Simulation summary

## 3C-SiC
RPA on RPBE's orbitals, for r2SCAN's lowest face results
surface energy in the random phase approximation: 3.34 J m⁻²

## SnMg30Se32 [Amm2, no. 38]
r2SCAN+rVV10 results
V/N: 20.7 Å³ per atom

## CuNa11Si12O12N12 [P1, no. 1]
r2SCAN+rVV10 results
bulk modulus B0: 111 GPa

## MgCuBi [F-43m]
HSE06+D3 results
formation energy per atom: -0.21 eV/atom

## TiLuLaO5 [Pnma, no. 62]
HSE06 (on a learned potential's structures, which DFT didn't relax again where its forces were small, with any size correction from that potential's own relaxations, and in HSE06's lattice) results
remark: here with no correction for the supercell's size
HSE06 migration energy for vacancy-mediated O diffusion along the most favorable pathway: 0.34 eV

## HfRaS3 [Pnma, no. 62]
DD-r2SCANH with spin-orbit coupling results
calculated band gap: 1.92 eV

## SnLa3CsTe3 [R3m, no. 160]
r²SCAN results
V/N: 39.8 Å³ per atom

## Ga2Ir5Ca2 [R-3m, no. 166]
r²SCAN results
shear modulus G: 78 GPa
Young's modulus E: 203 GPa

## Nb2Se [P4/nmm, no. 129]
vdW-DF-cx results
formation energy per atom: -0.55 eV/atom

## UDyO4 [I4_1/amd, no. 141]
r²SCAN results
formation energy per atom: -3.78 eV/atom

## SnCaF6 [R-3, no. 148]
HSE06 results
calculated band gap: 8.10 eV

## orthorhombic MoO3
r2SCAN+U results
calculated smallest valence-to-conduction band separation at the same k-point: 3.39 eV
measured: MoO3 (orthorhombic alpha-MoO3, Pnma): smallest direct gap = 3.2 eV (nanostructure, diffuse reflectance spectroscopy)